Calculated properties

Pd2AuF8 (space group C2/m, no. 12); r2SCAN meta-GGA; volume: 14.3 Å³/atom
HfPt (space group Pnma, no. 62); r2SCAN meta-GGA; volume: 18.6 Å³/atom; vs observed: HfPt (Pm-3m): volume 16.85 Å³/atom (diffraction)
La3CuGa10 (space group Pmmm); r2SCAN meta-GGA; volume: 20.8 Å³/atom
Sc6Si2Te3Se (space group C2/m); r2SCAN meta-GGA; volume: 23.0 Å³/atom
SrNiGe2 (space group R-3m, no. 166); r2SCAN meta-GGA; volume: 20.2 Å³/atom
ErRuGe (space group Pnma, no. 62); r2SCAN meta-GGA; volume: 18.2 Å³/atom
KBeAcF6 (space group P2_1/m, no. 11); r2SCAN meta-GGA; volume: 15.3 Å³/atom
Ti3GaC (space group P4/mbm, no. 127); r2SCAN meta-GGA; volume: 14.2 Å³/atom
KH2Te (space group Cmcm, no. 63); r2SCAN meta-GGA; volume: 23.6 Å³/atom
YRh6Sb4 (space group P-6m2, no. 187); r2SCAN meta-GGA; volume: 18.1 Å³/atom
CoInGaO4 (space group Imma, no. 74); r2SCAN+U; volume: 11.4 Å³/atom
MnF3 (manganese(III) fluoride) (space group Pbam, no. 55); r2SCAN+U; volume: 14.0 Å³/atom; vs observed: MnF3 (C2/c): volume 12.55 Å³/atom (diffraction)
CaAuF5 (space group P-1, no. 2); r2SCAN meta-GGA; volume: 17.0 Å³/atom
Rh2ZnGa (space group Fm-3m, no. 225); r2SCAN meta-GGA; volume: 13.3 Å³/atom
Gd3Tl5 (space group Cmcm, no. 63); r2SCAN meta-GGA; volume: 27.2 Å³/atom
Au6Sn12Ge (space group R-3, no. 148); r2SCAN meta-GGA; volume: 26.4 Å³/atom
MnPd9Bi2 (space group P4/mmm); r2SCAN meta-GGA; volume: 16.4 Å³/atom
Ca3Zn4 (space group Immm, no. 71); r2SCAN meta-GGA; volume: 24.3 Å³/atom
U2(C2O4)F6·2H2O (space group C2/c, no. 15); r2SCAN+U; volume: 11.3 Å³/atom; vs observed: volume 11.22 Å³/atom (293 K, diffraction)
YbAs (ytterbium arsenide) (space group Fm-3m, no. 225); r2SCAN meta-GGA; volume: 24.1 Å³/atom; vs observed: volume 23.12 Å³/atom (diffraction)
Na2Mn2Cl3F3 (space group R32); r2SCAN+U; volume: 18.1 Å³/atom
Cu3SnSe2S2 (space group C2, no. 5); r2SCAN meta-GGA; volume: 20.7 Å³/atom
TaRhCu2 (space group I-4m2, no. 119); r2SCAN meta-GGA; volume: 13.6 Å³/atom
CaY2Cu4Ga2 (space group C2/m, no. 12); r2SCAN meta-GGA; volume: 19.1 Å³/atom